With DFT-r2SCAN, we obtain for ordered Hf0.25Zr0.25Ti0.5N (I-4m2, #119) an elastic constant C33 of 562.1 GPa, an elastic constant C44 of 145.4 GPa, a Poisson's ratio (Hill average) of 0.241, a longitudinal speed of sound in a polycrystal of 7.882 km/s, a transverse speed of sound in a polycrystal of 4.606 km/s and an elastic Debye temperature of 688.8 K. Calculations on TaNb2CN2 (P3m1, #156) with DFT-PBEsol yield an elastic constant C33 of 825.8 GPa, an elastic constant C44 of 183.5 GPa, a Drude plasma energy (mean over directions) of 3.853 eV, a Drude plasma energy (in the basal plane) of 4.473 eV, a Drude plasma energy (along c) of 2.127 eV and a resistivity times mean free path, ρλ (mean over directions) of 14.19 10⁻¹⁶ Ω m². Experimentally, unstrained ZnO (P63mc) has a longitudinal speed of sound of 5.96 km/s (Voigt-Reuss-Hill average of measured elastic constants). Experimentally, unstrained ZnO (hexagonal, P63mc) has a C33 of 217 GPa and a C44 of 42.47 GPa (single crystal, 298 K). Experimentally, unstrained ZnO (zincite, P63mc) has a Poisson's ratio of 0.357 (polycrystal, 298 K, 99% dense, ultrasonic interferometry). Calculations on wurtzite zinc monoxide (under uniaxial strain of +1.5% in the [0001] direction) with DFT-PBEsol yield an elastic constant C33 of 227.7 GPa, an elastic constant C44 of 34.98 GPa, an energy relative to the unstrained cell of 0.988 meV/atom, a uniaxial stress, positive in tension of 2.239 GPa, a Poisson's ratio (Hill average) of 0.371 and a longitudinal speed of sound in a polycrystal of 5.881 km/s. With DFT-PBEsol, we obtain for Ta3NbC4 (P4/mmm) an elastic constant C33 of 780.6 GPa, an elastic constant C44 of 173.6 GPa, a Poisson's ratio (Hill average) of 0.238, a longitudinal speed of sound in a polycrystal of 6.962 km/s, a transverse speed of sound in a polycrystal of 4.080 km/s and an elastic Debye temperature of 606.1 K. In the lab, unstrained GeO2 (P42/mnm) shows a C33 of 599.4 GPa (single crystal, ultrasonics). In the lab, unstrained GeO2 (rutile structure, P42/mnm) shows a C44 of 161.5 GPa (298 K). In the lab, unstrained GeO2 (rutile, P42/mnm) shows a longitudinal speed of sound of 8.56 km/s (298 K). In the lab, unstrained GeO2 (tetragonal, P42/mnm) shows a Poisson's ratio of 0.26. Calculations on rutile GeO2 (P42/mnm) (-0.5% biaxial strain in the (001) plane) with DFT-PBEsol yield an elastic constant C33 of 533.4 GPa, an elastic constant C44 of 146.1 GPa, an energy relative to the unstrained cell of 0.624 meV/atom, a mean in-plane stress, positive in tension of -1.851 GPa, a Poisson's ratio (Hill average) of 0.263 and a longitudinal speed of sound in a polycrystal of 8.207 km/s. When SnO2 (P42/mnm) is measured, the C33 is 449.6 GPa (single crystal), the C44 is 103.1 GPa (single crystal, 300 K) and the Poisson's ratio is 0.294 (rutile, 298 K, Hill average from single-crystal constants, ultrasonic pulse). Calculations on rutile tin(IV) oxide (relaxed from the Pnnm structure) with DFT-PBEsol yield an elastic constant C33 of 406.2 GPa, an elastic constant C44 of 89.66 GPa, an energy relative to the rutile structure of 0.000 meV/atom and a Poisson's ratio (Hill average) of 0.301. With DFT-r2SCAN, we obtain for TiMoC (I41md, #109) an elastic constant C33 of 277.1 GPa, an elastic constant C44 of 97.63 GPa, a Drude plasma energy (mean over directions) of 2.936 eV, a Drude plasma energy (in the basal plane) of 3.141 eV, a Drude plasma energy (along c) of 2.473 eV and a resistivity times mean free path, ρλ (mean over directions) of 14.52 10⁻¹⁶ Ω m². With DFT-PBEsol, we obtain for ordered Mg0.5Zn0.5Te (R3m, #160) an elastic constant C33 of 75.98 GPa, an elastic constant C44 of 13.03 GPa, a Poisson's ratio (Hill average) of 0.330, a longitudinal speed of sound in a polycrystal of 3.690 km/s, a transverse speed of sound in a polycrystal of 1.857 km/s and an elastic Debye temperature of 198.2 K. Calculations on Ge2SiC (P-4m2) (-3% uniaxial strain along [001]) with DFT-PBEsol yield an elastic constant C33 of 200.2 GPa, an elastic constant C44 of 96.43 GPa, an energy relative to the unstrained cell of 7.468 meV/atom, a uniaxial stress, positive in tension of -4.805 GPa, a Poisson's ratio (Hill average) of 0.238 and a longitudinal speed of sound in a polycrystal of 6.738 km/s. As measured, SiO2 (P42/mnm) has a C33 of 775 GPa (stishovite, Brillouin scattering), a C44 of 258 GPa (single crystal, Brillouin scattering), a Poisson's ratio of 0.204 (ultrasonic sound velocities), a longitudinal speed of sound of 11.78 km/s (stishovite, polycrystal, 298 K, ultrasonic interferometry), a transverse speed of sound of 7.12 km/s (stishovite, polycrystal, 298 K, ultrasonic interferometry) and a Debye temperature of 1183 K (single crystal, from elastic constants, mean sound speed from measured single-crystal elastic constants). With DFT-PBEsol, we obtain for stishovite (SiO2) (P42/mnm) an elastic constant C33 of 720.5 GPa, an elastic constant C44 of 244.1 GPa, a Poisson's ratio (Hill average) of 0.208, a longitudinal speed of sound in a polycrystal of 11.67 km/s, a transverse speed of sound in a polycrystal of 7.083 km/s and an elastic Debye temperature of 1174 K. With DFT-PBEsol, we obtain for ordered Si0.5Ge0.5 (P-6m2, #187) an elastic constant C33 of 188.5 GPa, an elastic constant C44 of 43.49 GPa, a Poisson's ratio (Hill average) of 0.220, a Vickers hardness (empirical estimate) of 8.440 GPa, a longitudinal speed of sound in a polycrystal of 6.288 km/s and a transverse speed of sound in a polycrystal of 3.768 km/s. With DFT-PBEsol, we obtain for cristobalite-type boron arsenate (I-4, #82) ((001) in-plane biaxial strain of +0.5%) an elastic constant C33 of 103.1 GPa, an elastic constant C44 of 48.24 GPa, an energy relative to the unstrained cell of 0.066 meV/atom, a mean in-plane stress, positive in tension of 0.327 GPa, a Poisson's ratio (Hill average) of 0.185 and a longitudinal speed of sound in a polycrystal of 5.457 km/s. With DFT-PBEsol, we obtain for InAlN2 (R-3m) (+1% biaxial strain in the (0001) plane) an elastic constant C33 of 445.8 GPa, an elastic constant C44 of 118.6 GPa, an energy relative to the unstrained cell of 3.136 meV/atom, a mean in-plane stress, positive in tension of 4.841 GPa, a Poisson's ratio (Hill average) of 0.237 and a longitudinal speed of sound in a polycrystal of 7.452 km/s. In experiments on TiNbCN (alloy, Fm-3m), the Poisson's ratio is 0.22 (sound velocity). With DFT-PBEsol, we obtain for TiNbCN (I41md, #109) an elastic constant C33 of 616.2 GPa, an elastic constant C44 of 168.0 GPa, a Poisson's ratio (Hill average) of 0.224, a longitudinal speed of sound in a polycrystal of 9.201 km/s, a transverse speed of sound in a polycrystal of 5.486 km/s and an elastic Debye temperature of 833.2 K. Calculations on CsO (P63/mmc) with DFT-PBEsol yield an elastic constant C33 of 26.03 GPa, an elastic constant C44 of 12.31 GPa and a Poisson's ratio (Hill average) of 0.420. With DFT (LDA), we obtain for ordered Sc0.5Ga0.5N (R-3m, #166) an elastic constant C33 of 456.9 GPa, an elastic constant C44 of 107.5 GPa, a Poisson's ratio (Hill average) of 0.270, a longitudinal speed of sound in a polycrystal of 8.479 km/s, a transverse speed of sound in a polycrystal of 4.762 km/s and an elastic Debye temperature of 731.1 K. Calculations on ordered Mg0.5Zn0.5Se (R-3m, #166) ((0001) in-plane biaxial strain of -1%) with DFT-PBEsol yield an elastic constant C33 of 138.0 GPa, an elastic constant C44 of 36.72 GPa, an energy relative to the unstrained cell of 2.016 meV/atom, a mean in-plane stress, positive in tension of -1.533 GPa, a Poisson's ratio (Hill average) of 0.278 and a longitudinal speed of sound in a polycrystal of 4.920 km/s. With DFT-PBEsol, we obtain for Ge2C (I41/amd, #141) an elastic constant C33 of 191.2 GPa, an elastic constant C44 of 94.62 GPa, a Poisson's ratio (Hill average) of 0.308 and a Vickers hardness (empirical estimate) of 7.867 GPa. Calculations on Ti2CuAl (P4/mmm, #123) with DFT-PBEsol yield an elastic constant C33 of 183.3 GPa, an elastic constant C44 of 107.3 GPa, a Poisson's ratio (Hill average) of 0.287, a longitudinal speed of sound in a polycrystal of 6.435 km/s, a transverse speed of sound in a polycrystal of 3.515 km/s and an elastic Debye temperature of 476.2 K. With DFT-PBEsol, we obtain for RbYS2 (R-3m, #166) ((0001) in-plane biaxial strain of +0.8%) an elastic constant C33 of 79.44 GPa, an elastic constant C44 of 27.67 GPa, an energy relative to the unstrained cell of 1.001 meV/atom, a mean in-plane stress, positive in tension of 0.770 GPa, a Poisson's ratio (Hill average) of 0.238 and a longitudinal speed of sound in a polycrystal of 4.711 km/s. In the lab, NaNO3 (R-3c) shows a C33 of 37.4 GPa (soda niter, single crystal, 298 K), a C44 of 11.3 GPa (nitratine, single crystal, 298 K) and a longitudinal speed of sound of 5.31 km/s (298 K). With DFT-PBEsol, we obtain for calcite-type nitrate of soda an elastic constant C33 of 31.79 GPa, an elastic constant C44 of 14.56 GPa, a Poisson's ratio (Hill average) of 0.292, a longitudinal speed of sound in a polycrystal of 4.567 km/s, a transverse speed of sound in a polycrystal of 2.475 km/s and an elastic Debye temperature of 355.1 K. With DFT-PBEsol, we obtain for YZn5 (P6/mmm) an elastic constant C33 of 185.9 GPa, an elastic constant C44 of 67.79 GPa, a Poisson's ratio (Hill average) of 0.241, a longitudinal speed of sound in a polycrystal of 4.921 km/s, a transverse speed of sound in a polycrystal of 2.874 km/s and an elastic Debye temperature of 374.7 K. With DFT-PBEsol, we obtain for SrAg2Si2 (I4/mmm) an elastic constant C33 of 149.0 GPa, an elastic constant C44 of 55.77 GPa, a Poisson's ratio (Hill average) of 0.263, a longitudinal speed of sound in a polycrystal of 4.911 km/s, a transverse speed of sound in a polycrystal of 2.787 km/s and an elastic Debye temperature of 342.4 K. With DFT-r2SCAN, we obtain for NiAgCu2 (P4/mmm, #123) an elastic constant C33 of 182.1 GPa, an elastic constant C44 of 83.75 GPa, a Drude plasma energy (mean over directions) of 5.961 eV, a Drude plasma energy (in the basal plane) of 5.832 eV, a Drude plasma energy (along c) of 6.212 eV and a resistivity times mean free path, ρλ (mean over directions) of 9.195 10⁻¹⁶ Ω m². With DFT-PBEsol, we obtain for ordered In0.5Sc0.5N (P3m1, #156) an elastic constant C33 of 157.6 GPa, an elastic constant C44 of 48.30 GPa, a Poisson's ratio (Hill average) of 0.349, a longitudinal speed of sound in a polycrystal of 6.181 km/s, a transverse speed of sound in a polycrystal of 2.980 km/s and an elastic Debye temperature of 406.3 K. Calculations on GaAl3N4 (I-42m) with DFT-PBEsol yield an elastic constant C33 of 283.0 GPa, an elastic constant C44 of 172.3 GPa, a Poisson's ratio (Hill average) of 0.255, a Vickers hardness (empirical estimate) of 17.49 GPa, a longitudinal speed of sound in a polycrystal of 9.372 km/s and a transverse speed of sound in a polycrystal of 5.374 km/s. With DFT-PBEsol, we obtain for scheelite SrWO4 (I41/a) an elastic constant C33 of 104.2 GPa, an elastic constant C44 of 31.26 GPa, a Poisson's ratio (Hill average) of 0.305, a longitudinal speed of sound in a polycrystal of 4.223 km/s, a transverse speed of sound in a polycrystal of 2.235 km/s and an elastic Debye temperature of 305.0 K. Calculations on SrHgO2 (R-3m, #166) with DFT-PBEsol yield an elastic constant C33 of 193.7 GPa, an elastic constant C44 of 5.19 GPa and a Poisson's ratio (Hill average) of 0.387. Calculations on HfZr2N3 (I4/mmm) with DFT-r2SCAN yield an elastic constant C33 of 541.3 GPa, an elastic constant C44 of 126.6 GPa, a Drude plasma energy (mean over directions) of 7.220 eV, a Drude plasma energy (in the basal plane) of 8.129 eV, a Drude plasma energy (along c) of 4.924 eV and a resistivity times mean free path, ρλ (mean over directions) of 8.681 10⁻¹⁶ Ω m². Calculations on RbScS2 (R-3m, #166) with DFT-PBEsol yield an elastic constant C33 of 103.3 GPa, an elastic constant C44 of 32.80 GPa, a Poisson's ratio (Hill average) of 0.243, a longitudinal speed of sound in a polycrystal of 5.265 km/s, a transverse speed of sound in a polycrystal of 3.068 km/s and an elastic Debye temperature of 353.5 K. With DFT-PBEsol, we obtain for AgAlTe2 (I-42d) an elastic constant C33 of 62.71 GPa, an elastic constant C44 of 23.80 GPa, a highest zone-centre vibration of the computed cell of 311.9 cm⁻¹, a Poisson's ratio (Hill average) of 0.343, a longitudinal speed of sound in a polycrystal of 3.687 km/s and a transverse speed of sound in a polycrystal of 1.803 km/s. With DFT-PBEsol, we obtain for ordered Ga0.5Al0.5N (P3m1, #156) an elastic constant C33 of 380.7 GPa, an elastic constant C44 of 97.25 GPa, a Poisson's ratio (Hill average) of 0.259, a Vickers hardness (empirical estimate) of 16.98 GPa, a longitudinal speed of sound in a polycrystal of 8.539 km/s and a transverse speed of sound in a polycrystal of 4.871 km/s.